First-principles data

According to RPA@r2SCAN, TiNiCu2 (space group F-43m) has a heat of formation of -0.2 eV per atom.
At the PBEsol level, Ce2PdIn8 (space group P4/mmm, tetragonal) (P = 1 GPa) shows a maximum site-projected spin moment of 0.477 μ_B.
Experiment gives C18H16N2O4 (P-1) a volume of 9.92 Å³/atom (293 K, diffraction). According to rVV10, C18H16N2O4 (space group P-1, triclinic) has an atomic volume of 9 Å3/atom.
At the r²SCAN level, Na2BaIrO4 (space group I-4m2, tetragonal) (remark: doubtful) shows a conduction-band effective mass of 3.71 mₑ.